crystal; space group; system; measured; method; remark; V/N [A^3/atom]
MoRu5; Cmmm; +2% biaxial strain parallel to (001); -; PBEsol; -; 13.9
ordered FeSn0.5Si0.5; P4/mmm; -; -; MACE-MPA-0 (machine-learned potential); -; 12.7
PdAl2; Fm-3m; -; -; PBEsol; -; 17.0
Sr2YFeO6; Fm-3m; -; -; HSE06; -; 12.9
SmSb2O4Cl; P4/mmm; -; -; SevenNet-l3i5 (machine-learned potential); -; 16.4
AgTaI6; C2/m; -; -; HSE06+D3; -; 38.9
AlPSe; P21/m; -; -; r2SCAN+D3(BJ); -; 25.0
TiTa2VS8; P2/m; -; -; LDA; doubtful; 17.2
LaLuSi2; Amm2; -; -; PET-OMat-S (machine-learned potential); -; 23.2
Be2Zn3S5; R3m; under uniaxial strain of +1.2% in the [0001] direction; -; r2SCAN; -; 17.6
Ti6IrBi; Pm-3; pressurized to 3 GPa; -; PBEsol; -; 16.1
AgAlS2; Amm2; -; AgAlS2 (P3m1): volume 18.14 Å³/atom (diffraction); PBEsol; -; 20.9